DFT results

| formula | symmetry | case | method | result | lab value |
|---|---|---|---|---|---|
| 1T-hafnium(IV) selenide | P-3m1, no. 164 | - | PBE+D3(BJ) | density 7.690 g/cm³; mean distance to the nearest neighbour 2.666 Å; lattice constant a 3.714 Å; lattice constant c 6.082 Å; mean distance from the Se site to its 3 nearest neighbours 2.666 Å | density = 7.46 g/cm³, a = 3.742, c = 6.153 Å (powder X-ray diffraction) |
| Co6Ge6Ti | P6/mmm, no. 191 | - | GGA-PBE | density 8.214 g/cm³; mean distance to the nearest neighbour 2.447 Å; lattice constant a 5.033 Å; lattice constant c 7.714 Å; mean distance from the Ti site to its 20 nearest neighbours 3.028 Å | - |
| Pb3SeTe2 | P-3m1, no. 164 | - | r²SCAN | density 8.022 g/cm³; mean distance to the nearest neighbour 3.185 Å; lattice constant a 4.536 Å; lattice constant c 11.10 Å; mean distance from the Pb site to its 6 nearest neighbours 3.208 Å | - |
| AlAsBN | Cm, no. 8 | - | r2SCAN+rVV10 | density 3.846 g/cm³; mean distance to the nearest neighbour 1.776 Å; lattice constant a 15.99 Å; lattice constant b 2.989 Å; lattice constant c 4.587 Å; β of the conventional cell 93.39 ° | - |
| Al4SbAs3 | P-43m | +1.5% biaxial strain in the (001) plane | GGA-PBEsol | density 3.805 g/cm³; mean distance to the nearest neighbour 2.511 Å; shortest distance from As to its first shell of neighbours 2.495 Å; longest distance from As to its first shell of neighbours 2.497 Å; strain normal to the (001) plane -1.541 % | - |
| HfO6Pb2Sn | Pmm2, no. 25 | - | GGA-PBE | density 9.321 g/cm³; mean distance to the nearest neighbour 2.153 Å; lattice constant a 4.148 Å; lattice constant b 8.244 Å; lattice constant c 4.207 Å; mean distance from the Hf site to its 5 nearest neighbours 2.068 Å | - |
| MoN2Ta | P4/mmm, no. 123 | - | GGA-PBEsol | density 12.39 g/cm³; mean distance to the nearest neighbour 2.166 Å; lattice constant a 3.071 Å; lattice constant c 4.333 Å; mean distance from the Ta site to its 6 nearest neighbours 2.170 Å | - |
| wurtzite boron monophosphide | - | - | rev-vdW-DF2 | density 2.960 g/cm³; mean distance to the nearest neighbour 1.962 Å; lattice constant a 3.195 Å; lattice constant c 5.303 Å; shortest distance from B to another atom 1.962 Å | BP (diamond-like, F-43m): density = 2.966 g/cm³ |
| Ga2STe | R-3m, no. 166 | - | GGA-PBEsol | density 5.957 g/cm³; mean distance to the nearest neighbour 2.707 Å; lattice constant a 3.893 Å; lattice constant c 19.06 Å; mean distance from the Ga site to its 6 nearest neighbours 2.755 Å | - |
| Ta3Ni3Ge2Si | P-6 | - | GGA-PBEsol | density 11.97 g/cm³; mean distance to the nearest neighbour 2.438 Å; lattice constant a 6.204 Å; lattice constant c 3.712 Å; mean distance from the Ni site to its 12 nearest neighbours 2.688 Å | - |
| Pt4GeSi3 | R3m | - | GGA-PBE | density 12.52 g/cm³; mean distance to the nearest neighbour 2.511 Å; lattice constant a 7.039 Å; lattice constant c 8.692 Å; mean distance from the Pt site to its 13 nearest neighbours 2.975 Å | - |
| MgPb5Se3Te3 | P3m1, no. 156 | - | GGA-PBEsol | density 6.104 g/cm³; mean distance to the nearest neighbour 2.885 Å; lattice constant a 4.350 Å; lattice constant c 27.89 Å; mean distance from the Pb site to its 4 nearest neighbours 3.047 Å | - |
| rock-salt stannous sulfide | - | - | GGA-PBE | density 5.012 g/cm³; mean distance to the nearest neighbour 2.923 Å; lattice constant a 5.846 Å; mean distance from the Sn site to its 6 nearest neighbours 2.923 Å | a = 5.8 Å (NaCl type, 298 K); SnS (orthorhombic, Pnma): density = 5.22 g/cm³ (298 K) |
| HgZnSiS4 | I-4 | - | GGA-PBE | density 4.284 g/cm³; mean distance to the nearest neighbour 2.242 Å; lattice constant a 5.769 Å; lattice constant c 9.838 Å; mean distance from the S site to its 3 nearest neighbours 2.366 Å | - |
| AlMg | P-6m2, no. 187 | - | GGA-PBE | density 2.193 g/cm³; mean distance to the nearest neighbour 3.010 Å; lattice constant a 3.023 Å; lattice constant c 4.905 Å; shortest distance from Al to another atom 3.010 Å | - |
| Hf3O8Ti | Pm-3m, no. 221 | - | r²SCAN | density 9.551 g/cm³; mean distance to the nearest neighbour 2.139 Å; lattice constant a 4.982 Å; mean distance from the Ti site to its 8 nearest neighbours 2.130 Å | - |
| BaAl2ZrO6 | R32 | - | GGA-PBE | density 5.606 g/cm³; mean distance to the nearest neighbour 2.017 Å; lattice constant a 5.401 Å; lattice constant c 13.31 Å; mean distance from the Ba site to its 3 nearest neighbours 2.523 Å | - |
| AgNb | P63/mmc, no. 194 | - | GGA-PBEsol | density 8.479 g/cm³; mean distance to the nearest neighbour 2.682 Å; lattice constant a 4.156 Å; lattice constant c 5.258 Å; mean distance from the Ag site to its 8 nearest neighbours 2.709 Å | - |
| Li6BiAs | P4/mmm | - | GGA-PBE | density 4.054 g/cm³; mean distance to the nearest neighbour 2.756 Å; lattice constant a 4.542 Å; lattice constant c 6.464 Å; mean distance from the Li site to its first shell of neighbours 2.954 Å | - |
| CN3Ru2Ta2 | C2/m, no. 12 | - | GGA-PBEsol | density 12.40 g/cm³; mean distance to the nearest neighbour 2.060 Å; lattice constant a 11.43 Å; lattice constant b 2.989 Å; lattice constant c 5.131 Å; β of the conventional cell 109.2 ° | - |
| HgTe2Zn | P2, no. 3 | - | GGA-PBEsol | density 7.844 g/cm³; mean distance to the nearest neighbour 2.675 Å; lattice constant a 7.635 Å; lattice constant b 4.391 Å; lattice constant c 9.874 Å; β of the conventional cell 90.28 ° | - |
| GeSb4Se8Sn | P2/m, no. 10 | - | r²SCAN | density 5.910 g/cm³; mean distance to the nearest neighbour 2.636 Å; lattice constant a 7.074 Å; lattice constant b 4.003 Å; lattice constant c 13.13 Å; β of the conventional cell 97.96 ° | - |
| HfNbW2O8 | C2/m | - | GGA-PBE | density 8.916 g/cm³; mean distance to the nearest neighbour 2.019 Å; lattice constant a 9.960 Å; lattice constant b 5.767 Å; lattice constant c 4.975 Å; β of the conventional cell 90.93 ° | - |
| Pt3Si5Ti2Zr2 | C2, no. 5 | - | r²SCAN | density 8.577 g/cm³; mean distance to the nearest neighbour 2.496 Å; lattice constant a 8.981 Å; lattice constant b 8.023 Å; lattice constant c 5.400 Å; β of the conventional cell 92.54 ° | - |